Task: estimate the hybrid DFT (HSE06) result for Ag3PS4 in #31 (-1.2% strain applied along the [010] axis).
Answer: theoretical band gap 2.22 eV
In experiments on unstrained Ag3PS4 (Pmn21), the band gap is 2.43 eV (powder, diffuse reflectance).

Q: What does DFT (PBEsol) give for CuCr5Se8 in #216 (under biaxial strain of -2.4% in the (001) plane)?
A: The theoretical band gap is 0.00 eV.

Q: What does rev-vdW-DF2 give for In2GaSe2S in #156 (+3.6% [1-100]/[0001] shear strain)?
A: The theoretical band gap is 0.30 eV.

Task: estimate the mBJ result for Tl3Na6SbAs2O12 in #23.
Answer: theoretical band gap 4.22 eV

Task: estimate the DFT-LDA result for Ru5Pt2Si2Ge2 in #156 (at a pressure of 20 GPa).
Answer: theoretical band gap 0.00 eV

Task: estimate the WC result for V2C in #164.
Answer: theoretical band gap 0.00 eV
Measurements on VC0.5 (alloy, orthorhombic, Pbcn) find a band gap of 0 eV (a metal, no gap).

Q: What does hybrid DFT (HSE06) give for Mg2Sc6O in Fm-3m (-2.4% biaxial strain in the (001) plane)?
A: The theoretical band gap is 0.00 eV.

Q: What does hybrid DFT (HSE06) give for Pd5Zn4Al in #123?
A: The theoretical band gap is 0.00 eV.